DFT results

| Crystal | Space group | Case | Theory | Remark | Result | observed |
|---|---|---|---|---|---|---|
| MgTe | P-3m1 | - | DFT (LDA) | - | computed bandgap 1.56 eV | MgTe (phase not stated): band gap = 3.6 eV |
| LaZr₃ | P6̄m2 | - | r2SCAN+SOC | - | V/N 25.9 Å³/atom | - |
| Sc4ZrTi3In4 | C2/m | - | HISS | doubtful: the cell isn't fully relaxed | computed bandgap 0.00 eV | - |
| ordered Sc₀.₄In₀.₄Ga₀.₂N | R3̄m | - | DFT (PBEsol) | - | ε(0) 43.0 | - |
| V5Pb | Cmmm | - | DFT (PBEsol) | - | V/N 14.5 Å³/atom | - |
| Ta₃Ir₄Cu | Pmmm | - | SG4 | - | average DOS within approximately ±0.2 eV of the Fermi level 0.790 states/eV per atom | - |
| HfV3O8 | Immm | - | DFT (LDA) | doubtful: it includes the strain energy of another functional's geometry | mixing energy relative to VO₂ and HfO₂ in the P42/mnm structure 72.52 meV/atom | - |
| Na₂Bi₂O₂SSe | P4mm | +1.5% strain applied along the [001] axis | DFT (r2SCAN) | without LO-TO splitting | highest Γ-point phonon frequency 450 cm⁻¹ | - |
| Ti₂Rh | I4/mmm | -3% strain along the [001] axis, no transverse cell relaxation | hybrid DFT (HSE06) | - | average DOS within approximately ±0.2 eV of the Fermi level 0.303 states/eV per atom; mean magnitude of the group velocity on the Fermi surface 5.621 10⁵ m/s; energy difference ΔE with respect to the unstrained lattice 11.78 meV/atom; uniaxial stress (tension positive) -8.750 GPa | - |
| rhombohedral KNbO₃ | R3m | +0.75% strain applied along the [11̄00] axis | DFT (r2SCAN) | doubtful: the cells may differ in a second way, such as a distortion that only some of them made, so their differences needn't come from the stated change | V/N 13.0 Å³/atom | unstrained KNbO3 (P4mm): volume = 12.98 Å³/atom (diffraction) |
| Rh₄Co | I4/m | - | v2-sregTM | - | magnetic moment per atom 0.48 Bohr magnetons per atom | - |
| Cd2Hg2ZnS5 | R3m | +1.5% biaxial strain in the (0001) plane | DFT (r2SCAN) | - | energy difference ΔE with respect to the unstrained lattice 3.246 meV/atom; mean in-plane stress (negative in compression) 1.411 GPa | - |
| VTaC | P21/m | - | hybrid DFT (HSE06) | - | average DOS within approximately ±0.2 eV of the Fermi level 0.233 states/eV per atom | - |
| Na₂MoF₅ | P4/mmm | - | r2SCAN+SOC | not the ground state; doubtful | harmonic average of the effective mass of holes over crystal directions 2.585 m0 | - |
| orthorhombic MgSiN₂ | Pna2₁ | +1.6% biaxial strain in (001), no Poisson relaxation | DFT (r2SCAN) | - | energy difference ΔE with respect to the unstrained lattice 7.779 meV/atom; mean in-plane stress (negative in compression) 7.091 GPa | - |
| Pt₄Ag | I4/m | - | hybrid DFT (HSE06) | - | V/N 15.6 Å³/atom | - |
| A15 Ti₃Pt | - | applied [001]–[110] shear of +4.5% | EAM (force field) | - | frequency of the lowest Γ-point optical mode (negative values denote imaginary frequencies) 64.29 cm⁻¹ | - |
| CdInPSe | R3m | - | DFT (PBEsol) | - | V/N 26.6 Å³/atom | - |
| Cs₂MnCl₅Br | I4mm | - | r2SCAN0 | - | magnetic moment per atom 0.33 Bohr magnetons per atom | - |
| Ta3InB | Pm-3m | - | DFT (PBEsol) | - | bulk modulus B 189 GPa | - |
| NbPtCu₄ | F4̄3m | under biaxial strain of +1.6% in the (110) plane | DFT (PBEsol) | - | average DOS within approximately ±0.2 eV of the Fermi level 0.607 states/eV per atom; energy difference ΔE with respect to the unstrained lattice 6.940 meV/atom; mean in-plane stress (negative in compression) 5.357 GPa | - |
| BaAl2O4 | Ama2 | +2% biaxial strain in the (001) plane | DD-RSH-CAM | - | computed bandgap 7.72 eV | BaAl2O4 (P63): optical gap = 6.5 eV (roughly, at 10 K, by ultraviolet excitation spectroscopy, on a powder) |
| MgYCo₄ | F4̄3m | - | PET-OMat-S (machine-learned potential) | - | V/N 14.4 Å³/atom | - |
| Mg₄Zn₃O₇ | I4/mmm | - | DFT (PBEsol) | - | computed bandgap 1.86 eV | - |